r2SCAN predicts that Cu2MoSe4 (I-42m) has a volume of 24.5 Å³ per atom.
PBEsol gives Ca₃N₆Re₂ (I4/mmm) a formation energy of -0.77 eV per atom.
a calculation of effective masses (r²SCAN on HSE06+D3's structure, without spin-orbit coupling) gives GaInTe₂ (Pm) a hole mass in the lightest direction of 0.09 mₑ, a hole mass in the heaviest direction of 0.80 mₑ, a holes' distance to the next band at their edge of 1.18 eV, an electrons' least distance to the next band, among the states near their edge of 0.02 eV, a holes' least distance to the next band, among the states near their edge of 1.08 eV and a mean mass of the heavier carrier in r2SCAN of 0.29 mₑ.
r2SCAN gives β-Sn (I4₁/amd) a volume of 27.6 Å³ per atom. In the lab, it shows a volume of 27.05 Å³/atom (diffraction).
r2SCAN gives CaGa2P2 (P63/mmc) a density-of-states mass of the electrons of 1.49 mₑ, an electron mass in the lightest direction of 0.26 mₑ, an electron mass in the heaviest direction of 1.46 mₑ, an electrons' distance to the next band at their edge of 0.06 eV, a density-of-states mass of the holes of 0.23 mₑ and a hole mass in the lightest direction of 0.10 mₑ.
LDA gives IrSb (P6₃/mmc) (compare: mixture) a volume in LDA of 18.96 Å³ per atom and a formation energy in LDA of -0.174 eV per atom.
a calculation of the electrons' pair interaction (RPA screening on LDA's bands) gives LiPdTl₂ (Fm3̄m) a screened Coulomb repulsion μ of 0.18.
r2SCAN predicts that Ca₃Cu₂Y₅Zn₂ (P4/mmm) has a volume of 27.4 Å³ per atom.
r²SCAN+rVV10 with independent particles and HSE06's gap gives InP₂Y (P3m1) (gap: HSE06, wavelength: 589, thickness: 500) an electronic permittivity by independent particles of 11.35.
PBEsol, fully quasi-harmonic predicts that LiAg7 (Fm-3m) has a mean linear thermal expansion at 300 K in the full quasi-harmonic approximation by PBEsol of 20.7 10⁻⁶/K.
r²SCAN with spin-orbit coupling predicts that HfRb₃S₂Sb (Cm) has a share of the conduction edge's spins on one axis in r2SCAN of 99 % and a valley splitting of the valence edge in r2SCAN of 0.000 meV.
r2SCAN gives B₂BiHO₅ (P1) a volume of 9.5 Å³ per atom.